First-principles data

CoNiCuSn in P21/m, -1.5% uniaxial strain along [001]
functional: MACE-MPA-0 (machine-learned potential)
strain-induced change in total energy: 1.762 meV/atom
uniaxial stress (tension positive): -2.948 GPa

Zr2Ti3N5 in C2/m, at 3 GPa
functional: r2SCAN
density of states N(E) averaged over approximately EF ± 0.2 eV: 0.398 states/eV per atom

NaNbO₃ in R3c, No. 161
functional: PBEsol
mean atomic volume: 11.9 Å³ per atom
measured: volume = 11.93 Å³/atom (84 K, diffraction)

Ni₆GaAl in P4/mmm, No. 123, +2% biaxial strain in the (001) plane, other dimensions held
functional: PBEsol
density of states N(E) averaged over approximately EF ± 0.2 eV: 0.935 states/eV per atom
spin polarization near EF: -44.22 %
largest single-site spin moment (m_max): 0.266 Bohr magnetons
mean in-plane stress σ∥ (positive = tensile): 7.874 GPa

TaSiC₂ in P-4m2, No. 115
functional: PBE
min. optical phonon freq. at Γ (imag. as negative): 192.5 1/cm

O3-NaRhO₂, +3% biaxial strain in the (0001) plane
functional: MACE-MPA-0+D3(BJ) (machine-learned potential)
strain-induced change in total energy: 16.35 meV/atom
mean in-plane stress σ∥ (positive = tensile): 7.777 GPa

Ga₃PAs₂ in Pmm2, No. 25
functional: WC
ΔHf: -0.34 eV/atom

Sc₂Sb₂S₃Se₃ in R3m, No. 160, at 1 GPa
functional: PBE+D3(BJ)
CBM effective mass: 0.88 m_e

rock-salt CaTe in Fm-3m, No. 225
functional: GW (G₀W₀@LDA)
calculated VBM–CBM gap: 2.64 eV
measured: optical gap = 4.1 eV

Ti₄RuNi₃Si₄ in Pm, No. 6
functional: PBEsol
density of states N(E) averaged over approximately EF ± 0.4 eV: 0.692 states/eV per atom

Na₂AgCuO₄ in Amm2, No. 38, +1.5% biaxial strain in the (100) plane
functional: SevenNet-0 (machine-learned potential)
strain-induced change in total energy: 1.626 meV/atom
mean in-plane stress σ∥ (positive = tensile): 1.121 GPa

Ti₂Ru₂AsP in P-6, No. 174
functional: PBEsol
mean atomic volume: 14.1 Å³ per atom

CsRbNaScF₆ in P4₂/mmc, No. 131
functional: PET-MAD-S 1.6 (machine-learned potential)
ΔHf: -3.62 eV/atom

Li₂NbBiO₆ in R3, No. 146, +4.5% biaxial strain in the (0001) plane
functional: PBE
calculated direct gap Eg,dir: 1.352 eV

SnSi₅Ge₆ in Cm, No. 8
functional: PET-OMAD-S (machine-learned potential)
ΔHf: 0.03 eV/atom

Sr₂HfTiO₆ in P4/mcc, No. 124
functional: MACE-MPA-0 (machine-learned potential)
remark: without LO-TO splitting
highest phonon wavenumber at q = 0 (without LO–TO splitting): 842 1/cm

cubic CsPbF3 in Pm-3m, -1% biaxial strain in the (001) plane
functional: MACE-MPA-0 (machine-learned potential)
mean atomic volume: 23.3 Å³ per atom
measured: unstrained CsPbF3 (Pm-3m): volume = 21.77 Å³/atom (diffraction)

Ba₂TiSnO₆ in Amm2, No. 38, +1.6% uniaxial strain along [100]
functional: PBEsol
longest Sn bond length in the first coordination shell: 2.119 Å
mean ε_trans: -0.485 %

BaPbTi₂O₆ in P4/mmm, No. 123, +1% biaxial strain in the (110) plane
functional: MACE-MPA-0+D3(BJ) (machine-learned potential)
mean atomic volume: 12.8 Å³ per atom

chloromagnesite (MgCl₂)
functional: r2SCAN+D3(BJ)-ATM
remark: without LO-TO splitting
highest phonon wavenumber at q = 0 (without LO–TO splitting): 351 1/cm

AlTaN2O in C2/m, +2.4% biaxial strain in the (001) plane
functional: PBEsol
CBM effective mass: 0.48 m_e

monoclinic InSe
functional: PBE+D3(BJ)
Hill shear modulus: 18.24 GPa
Young's modulus E in the Hill approximation: 46.12 GPa
Poisson's ratio (Voigt–Reuss–Hill average): 0.264

SrCaS₂ in P4/mmm, No. 123
functional: rVV10
Debye characteristic temperature from elastic data: 385.0 K

Ni₅AuZn₆ in Pmmm, No. 47, +1% uniaxial strain along [100], other dimensions held
functional: PW91
calculated VBM–CBM gap: 0.00 eV

ScSbSeTe2 in C2/m
functional: LDA
ΔHf: -0.79 eV/atom

face-centered cubic Pb
functional: r2SCAN
mean Fermi velocity ⟨vF⟩: 14.52 10⁵ m/s
free-carrier plasma energy averaged over all directions: 9.458 eV
ρ0λ averaged over transport directions: 8.217 10⁻¹⁶ Ω m²
measured: plasma energy = 7.36 eV (from a Drude fit to permittivity)

TiVO4 in Pmn21
functional: PBEsol
longest Ti bond length in the first coordination shell: 2.033 Å

Hg₃Zn₅Se₈ in P3m1, No. 156
functional: PET-OMat-S (machine-learned potential)
Hill shear modulus: 20.71 GPa
Young's modulus E in the Hill approximation: 54.39 GPa
C11: 74.55 GPa
C12: 36.49 GPa
C13: 30.21 GPa
C33: 94.76 GPa

L12 Co₃Pt
functional: LDA
remark: doubtful: it includes the strain energy of another functional's geometry
ΔHf: -0.02 eV/atom

Co₂NBr in P-4m2, No. 115
functional: PBEsol
mean Fermi velocity ⟨vF⟩: 1.463 10⁵ m/s
Hill shear modulus: 21.03 GPa
Young's modulus E in the Hill approximation: 58.91 GPa
C11: 172.5 GPa
C12: 39.79 GPa
C13: 68.66 GPa

protoenstatite (MgSiO₃), -1.5% biaxial strain in the (010) plane
functional: LDA
mean atomic volume: 10.3 Å³ per atom
measured: unstrained MgSiO3 (Pbcn): volume = 11.19 Å³/atom (diffraction)

LuZn₃PAs₂ in P-6m2, No. 187, -0.5% uniaxial strain along [0001]
functional: PET-OMAD-S (machine-learned potential)
strain-induced change in total energy: 0.289 meV/atom
uniaxial stress (tension positive): -0.781 GPa